DFT results

r2SCAN meta-GGA run on MgHf4InN2 (P-6m2) finished: lattice constant a = 3.234 Å, lattice constant c = 15.00 Å, density = 10.77 g/cm³, mean distance to the nearest neighbour = 2.463 Å, shortest distance between two atoms = 2.239 Å
r2SCAN meta-GGA run on rhombohedral BiTlNa2I6 (R3) finished: lattice constant a = 8.096 Å, lattice constant c = 22.37 Å
r2SCAN meta-GGA run on hexagonal AlTi3C2 (P63/mmc) finished: lattice constant a = 3.069 Å, lattice constant c = 18.63 Å; vs measured: a = 3.06, c = 18.66 Å (powder, X-ray diffraction)
GGA-PBEsol run on triclinic Cu3Pt4Co (P1) finished: lattice constant a = 2.719 Å, lattice constant b = 4.698 Å, lattice constant c = 8.949 Å, density = 16.27 g/cm³, mean distance to the nearest neighbour = 2.520 Å, mean distance from Pt to its 12 nearest neighbours = 2.724 Å
GGA-PBEsol run on In (I4/mmm), Au substituting for In, 1 in 32 (remark: doubtful: the k-mesh, or the interpolation on it, may be too coarse) finished: lattice constant a = 3.167 Å, lattice constant c = 5.027 Å
r2SCAN meta-GGA run on trigonal ZrSc3Ge2C2 (P3m1), Hf substitutional on Sc (site 1 of 3), 1 in 12 finished: lattice constant a = 3.331 Å, lattice constant c = 13.78 Å, mean distance from the doped site to its 3 nearest neighbours = 2.243 Å, change in volume per atom = -0.308 %
r2SCAN meta-GGA run on chalcopyrite ZnSiP2 (I-42d), Rh substitutional on Zn, 1 in 8 finished: lattice constant a = 5.390 Å, lattice constant c = 10.37 Å, mean distance from the doped site to its 4 nearest neighbours = 2.285 Å, change in volume per atom = -0.504 %
r2SCAN meta-GGA run on trigonal Al3Ru6Ta2Ti (P-3m1), W substitutional on Ta, 25% W finished: lattice constant a = 4.320 Å, lattice constant c = 10.57 Å, mean distance from the doped site to its 8 nearest neighbours = 2.620 Å, change in volume per atom = -0.470 %
r2SCAN meta-GGA run on ScZn2SbO6 (R3) finished: lattice constant a = 5.231 Å, lattice constant c = 14.04 Å
r²SCAN+D3(BJ) run on trigonal ordered In0.75Ga0.25Se (P3m1), Hg substitutional on Ga, 1 in 4 finished: lattice constant a = 3.989 Å, lattice constant c = 16.42 Å, mean distance from the doped site to its 4 nearest neighbours = 2.706 Å, change in volume per atom = 0.055 %
r2SCAN meta-GGA run on TaW4Mo5 (P4/mmm) finished: lattice constant a = 3.172 Å, lattice constant c = 15.85 Å, density = 14.53 g/cm³, mean distance to the nearest neighbour = 2.736 Å, shortest distance between two atoms = 2.724 Å
r2SCAN meta-GGA run on orthorhombic ordered In0.75Ga0.25P (I212121), Sn substitutional on In (site 3 of 3), 1 in 12 finished: lattice constant a = 5.806 Å, lattice constant b = 5.827 Å, lattice constant c = 23.17 Å, mean distance from the doped site to its 4 nearest neighbours = 2.594 Å, change in volume per atom = 0.942 %